[r2SCAN+U] Co2Mn3F10 in C2/m: mean atomic volume = 12.4 Å^3/atom
[r2SCAN+U] Cr(SO4)F in P4/n: net magnetic moment μ = 0.00 μB per atom
[r2SCAN with spin-orbit coupling] Pt5S2Br6 in Immm: spin splitting at the top of the valence band with the r2SCAN meta-GGA = 0.000 meV, Rashba parameter at the VBM (r2SCAN) = 0.00 eV Å, CB-edge spin splitting Δc from r2SCAN = 0.000 meV, r²SCAN conduction-band-edge Rashba constant = 0.00 eV Å, valley splitting at the valence band maximum (r2SCAN) = 0.000 meV
[r2SCAN meta-GGA] Mn2GaN4 in Fd-3m: mean atomic volume = 9.8 Å^3/atom
[GGA-PBE] CeOs2Ir2B4 in P-4: net magnetic moment μ = 0.03 μB per atom
[HSE06 hybrid DFT] CsCr3O8 in P-3m1: computed minimum direct band gap = 3.38 eV, density = 3.31 g/cm³
[G0W0 from r2SCAN, before the exciton] SrBeSi2N4 in P-62c: computed QP gap Eg (G₀W₀, no e–h interaction) = 4.73 eV
[r2SCAN+U] Cs3CoO3(O3) in C2/m: highest magnetic moment on any atom = 2.84 Bohr magnetons, magnetisation μ0M = 0.00 T, ferromagnetic stabilization energy relative to the lowest competing magnetic order = -175 meV per magnetic atom
[r2SCAN meta-GGA] Tl2AgGaF6 in C2/m: heat of formation = -2.23 eV atom⁻¹
[r2SCANh] BiPdO2Br in I4mm: heat of formation = -0.80 eV atom⁻¹
[the Hubbard-I limit (on PBEsol, with multiplets scaled to measurement)] Sm3AlC in Pm-3m: unoccupied 4f state energy measured from the Fermi energy = 1.51 eV, Ln valence from DFT+Hubbard-I = 3
[r2SCAN meta-GGA] Na2NbF6 in P42/mnm: mean atomic volume = 14.2 Å^3/atom; vs expt.: volume = 14.51 Å³/atom (diffraction)
[HSE06 hybrid DFT] Cs2LiAlF6 in P-3m1: computed electronic band gap = 9.38 eV
[r2SCAN meta-GGA] Mn2RhIr in I4/mmm: net magnetic moment μ = 0.00 μB per atom
[r2SCAN+U] FePaO4 in I41/amd: mean atomic volume = 13.6 Å^3/atom
[r2SCAN meta-GGA] Sr4FeOS4 in Cmc21: heat of formation = -2.23 eV atom⁻¹